crystal	symmetry	case	method	remark	work function [eV]	lab value
As3MoPTa3(0 1 0) slab	Cm	film 5.0 angstroms in thickness	r²SCAN	-	4.4	-
Cl2O2Os	-	iodine-on-chlorine substitution in a sheet, 1 out of 8	HISS	doubtful: this k-mesh is coarse for a metal	7.9	-
BGaP2(11-20) slab	P3m1	film 5.2 angstroms in thickness	LDA	-	5.4	-
FeMn4Ta5(1 1 0) slab	P4/mmm	film 6.4 angstroms in thickness	r²SCAN	doubtful	4.7	-
Cu2Zn3(0 1 0) slab	Fdd2	film 9.2 angstroms in thickness	HSE06	-	4.3	-
AgCu7	I4/mmm	(100) surface, 9.1 Å film	HSE06	-	4.2	-
HfSe6TiV	-	neutral selenium vacancy defect (next to 1 Hf and 2 Ti) in a sheet, 27-atom host supercell	r²SCAN	-	5.6	-
PtSi	-	(101)-oriented film, approximately 8 Å thick, with Co on the outermost Pt sites	BEEF-vdW	-	4.5	-
LaPRh(1 1 0) slab	I41md	film 4.3 angstroms in thickness	r²SCAN	-	2.9	-
SrPdCuAsSb	P4/nmm	(100) surface, 9.0 Å film	HSE06	-	4.2	-
AuInNiSn(0 1 0) slab	C2/m	film 4.1 angstroms in thickness	SOGGA	-	4.3	-
Mg2Rh	P-62m	(10-10) surface, 6.5 Å film	rev-vdW-DF2	-	4.2	-
MgScAu2	Fm-3m	(110) surface, 7.0 Å film	r²SCAN	-	3.8	-
GeNiPdSi(0 1 0) slab	Pmc21	film 17.8 angstroms in thickness	PBEsol	-	4.4	-
Co2Ge2ScZn(11-20) slab	P-3m1	film 4.0 angstroms in thickness	r²SCAN	-	4.5	-
AuCa2Pt(0 1 0) slab	Amm2	film 7.8 angstroms in thickness	r2SCAN+D3(BJ)-ATM	-	3.0	-
NNi2Ti6(1 0 0) slab	C2/m	film 20.1 angstroms in thickness	v2-sregTM	-	4.6	-
Al5W2(1 0 0) slab	P4/mbm	film 4.6 angstroms in thickness	r²SCAN	-	4.4	-
Nb4RhTa3(1 1 0) slab	P4/mmm	film 6.9 angstroms in thickness	HISS	-	4.6	-
CoMo5Ta6(0 0 1) slab	Immm	film 6.7 angstroms in thickness	PBEsol	-	4.9	-
Ti3MoCo2Si3	Amm2	(010) surface, 16.1 Å film	r2SCAN+rVV10	-	4.2	-
TaCo4Al3	I4/mmm	(100) surface, 10.2 Å film	r²SCAN	-	4.7	-
Pt3Rh(1 1 1) slab	Pm-3m	film 6.7 angstroms in thickness	HSE06	-	5.8	-
Ag3CuLa4(1 1 0) slab	P4/mmm	film 10.5 angstroms in thickness	HSE03	-	2.9	-
Cr6Ge6Sc(10-11) slab	P6/mmm	film 3.8 angstroms in thickness	LDA	doubtful: the cells may be in different spin or electronic states, so their differences needn't come from the stated change	4.8	-
Ga6PdRu5(0 0 1) slab	Immm	film 19.1 angstroms in thickness	PBEsol	-	4.9	-
arsenopyrite-type AsFeTe(0 0 1) slab	-	film 11.2 angstroms in thickness	WC	-	4.6	-
CN2Zr6(10-10) slab	P-31m	film 4.9 angstroms in thickness	SOGGA	-	3.1	-
I3Np(0001) slab	P63/m	film 9.1 angstroms in thickness	optPBE-vdW	not the ground state; doubtful	4.8	-
Pt3Ti(1 0 0) slab	I4/mmm	film 5.8 angstroms in thickness	HISS	-	4.7	Pt3Ti (Pm-3m): work function = 5.02 eV (single crystal, (111) face, ultraviolet photoelectron spectroscopy)
MnSe4Sn	C2/m	two-dimensional structure, 1-layer-thick film	r²SCAN	doubtful	5.9	-
Au3Sr(10-10) slab	R-3m	film 12.1 angstroms in thickness	r²SCAN	-	3.7	-